Calculated properties

formula  symmetry  system  functional  remark  result  experimental value
MgAl2Se4 spinel  -  -  PET-MAD-S 1.6 (machine-learned potential)  -  shear modulus (Hill average) 31.55 GPa; Young's modulus (Hill average) 82.32 GPa; elastic constant C11 91.95 GPa; elastic constant C12 59.41 GPa; elastic constant C44 49.04 GPa; Poisson's ratio (Hill average) 0.305  -
L12 ScAl3  -  -  r2SCAN  -  volume 17.1 Å³/atom  -
hexagonal LaAuGe  P63mc, No. 186  at 1.5 GPa  r2SCAN  doubtful  density of states within about 0.2 eV of the Fermi level 0.178 states/eV per atom  -
cubic PtCu3  Pm-3m, No. 221  -0.75% biaxial strain in the (111) plane  r2SCAN  -  resistivity times mean free path, ρλ (in the basal plane) 8.396 10⁻¹⁶ Ω m²; resistivity times mean free path, ρλ (along c) 9.798 10⁻¹⁶ Ω m²; energy relative to the unstrained cell 1.390 meV/atom; mean in-plane stress, positive in tension -2.450 GPa  -
ZnO  F-43m  -1.2% uniaxial strain along [110]  PBE  -  calculated smallest direct gap 0.595 eV  unstrained ZnO (zinc blende, F-43m): band gap = 3.27 eV
rhombohedral K4ZnAsP  R3m, No. 160  -  PET-OMAD-S (machine-learned potential)  -  volume 34.3 Å³/atom  -
ScGaN2  R-3m  +1% biaxial strain in the (0001) plane  PBEsol  -  shear modulus (Hill average) 96.27 GPa; Young's modulus (Hill average) 249.7 GPa; elastic constant C11 402.9 GPa; elastic constant C12 123.8 GPa; elastic constant C13 96.03 GPa  -
rhombohedral TaMoN  R3m, No. 160  -  PBEsol  -  lattice constant a 2.940 Å; lattice constant c 14.98 Å; density 12.92 g/cm³; mean distance to the nearest neighbour 2.134 Å  -
alpha-GeTe  R3m  -  r2SCAN  -  hole mass (harmonic mean over directions) 0.191 m_e  hole mass = 0.3 m_e (2e+20 carriers per cm³, density-of-states)
AlB2-type HfB2  -  -1.6% uniaxial strain along [0001]  PBE  -  volume 9.9 Å³/atom  unstrained HfB2 (P6/mmm): volume = 9.90 Å³/atom (diffraction)
cubic VC  -  -  PBEsol  without LO-TO splitting  highest zone-center phonon frequency 571 cm-1  -
zinc-blende CdS  F-43m  -  PBE  -  mean electron effective mass 0.12 m_e  CdS (phase not stated): electron mass = 0.2 m_e (isotropic)
Zr2HfC3  P-3m1  -  PBEsol  -  resistivity from phonons at 300 K (in the basal plane) 15.91 μΩ cm; resistivity from phonons at 300 K (along c) 15.48 μΩ cm; electron-phonon coupling constant λ 0.175; electrons' mean free path at 300 K 22.27 nm  -
rhombohedral K4ZnP2  R-3m, No. 166  -  PET-OMAD-S (machine-learned potential)  -  elastic constant C44 4.84 GPa; Poisson's ratio (Hill average) 0.298; longitudinal speed of sound in a polycrystal 3.759 km/s; transverse speed of sound in a polycrystal 2.018 km/s; elastic Debye temperature 208.8 K  -
alpha-Sn  -  +1.2% biaxial strain in the (111) plane  WC+SOC  -  density of states within about 0.2 eV of the Fermi level 0.090 states/eV per atom  -
trigonal InGaAlP3  P3m1, No. 156  +2.4% uniaxial strain along [0001]  PBEsol  -  mean electron effective mass 0.11 m_e  -
cubic LiIrAl2  Fm-3m, No. 225  -  r2SCAN  -  volume 13.6 Å³/atom  volume = 13.54 Å³/atom (diffraction)
rhombohedral RbO3Cl  R3m, No. 160  -  PBEsol  -  lowest optical phonon at the zone centre (negative if imaginary) 74.18 cm⁻¹  -
In2BAsSb2  I-4m2  -  LDA  -  formation energy 0.21 eV/atom  -
BaAlGeH  P3m1  +1.6% uniaxial strain along [0001]  SevenNet-0 (machine-learned potential)  -  volume 22.3 Å³/atom  unstrained BaAlGeH (P3m1): volume = 21.32 Å³/atom (300 K, diffraction)
tetragonal ordered Hf0.5Ti0.5N  P4/mmm, No. 123  1 + 1 superlattice  PBEsol  -  density of states within about 0.4 eV of the Fermi level 0.397 states/eV per atom; Drude plasma energy (mean over directions) 7.989 eV; Drude plasma energy (in the basal plane) 7.988 eV; Drude plasma energy (along c) 7.992 eV; resistivity times mean free path, ρλ (mean over directions) 6.245 10⁻¹⁶ Ω m²; resistivity times mean free path, ρλ (in the basal plane) 6.312 10⁻¹⁶ Ω m²  -
AlB2-type YB2  -  -  r2SCAN  -  density of states within about 0.4 eV of the Fermi level 0.286 states/eV per atom  -
K2Te  Fm-3m  -  WC  -  mean electron effective mass 0.29 m_e  -
TiZrN2  P-6m2  on the lattice of HfZrN2  r2SCAN  -  density of states within about 0.2 eV of the Fermi level 0.319 states/eV per atom; Drude plasma energy (mean over directions) 3.990 eV; Drude plasma energy (in the basal plane) 3.074 eV; Drude plasma energy (along c) 5.372 eV; resistivity times mean free path, ρλ (mean over directions) 15.66 10⁻¹⁶ Ω m²; resistivity times mean free path, ρλ (in the basal plane) 26.46 10⁻¹⁶ Ω m²  -